* ordered GaSe₀.₅S₀.₅ (P6̄m2), P6̄m2 ordering, 33% unlike pairs: r²SCAN calculated band gap E_g 1.45 eV
* rock-salt GaN: PBE+D2 calculated band gap E_g 0.49 eV; vs measured: GaN (P63mc): band gap 3.39 eV (bulk)
* fluorite-type MgF2 (Fm-3m), at 16 GPa: GW (G0W0 from LDA) calculated band gap E_g 11.80 eV; vs measured: MgF2 (P42/mnm) at ambient pressure: band gap 12.2 eV
* MoP (P6̄m2), biaxially strained by +1% in the (101̄0) plane: vdW-DF-cx calculated band gap E_g 0.00 eV; vs measured: unstrained MoP (P-6m2): band gap 0 eV (a metal, no gap)
* Y₂Se₃ (R3̄m): HSE06@PBE calculated band gap E_g 2.41 eV
* W₂MoS₄Se₂, sheet, +3% equibiaxial in-plane strain: HSE03 calculated band gap E_g 1.58 eV
* InGa3As3Sb (Amm2), +3% shear strain between [010] and [100]: PBEsol calculated band gap E_g 0.00 eV
* HgZn₂SeTe₂ (P3m1), biaxially strained by +1.5% in the (101̄0) plane: r2SCANh calculated band gap E_g 0.87 eV
* ordered WS₀.₅Se₁.₅ (P3m1), biaxially strained by -0.75% in the (0001) plane: HSE06@PBE calculated band gap E_g 1.24 eV
* InAl₅N₆ (P3m1), shear strain of +5.4% between the [0001] and [112̄0] directions: r2SCAN+D4 calculated band gap E_g 1.84 eV
* LiScS₂ (P3m1), biaxially strained by +1% in the (0001) plane: PBE+D3(BJ) calculated band gap E_g 0.87 eV
* Y₃LuO₆ (R3), biaxially strained by +3.6% in the (0001) plane: MS2 calculated band gap E_g 3.94 eV
* vacancy-ordered double perovskite Cs₂TiCl₆, at p = 4.5 GPa: PBE0 calculated band gap E_g 4.23 eV; vs measured: Cs2TiCl6 (Fm-3m): optical gap 2.54 eV (film, optical absorption onset)
* ZnSiO₃ (Ibam): HSE06 calculated band gap E_g 5.37 eV
* B3Sb2As (Imm2): SCAN calculated band gap E_g 0.89 eV
* SrPbTi₂O₆ (P4/mmm), biaxially strained by +2.25% in the (001) plane: PBE calculated band gap E_g 1.77 eV; vs measured: Pb0.5Sr0.5TiO3 (alloy): optical gap 3.55 eV (film)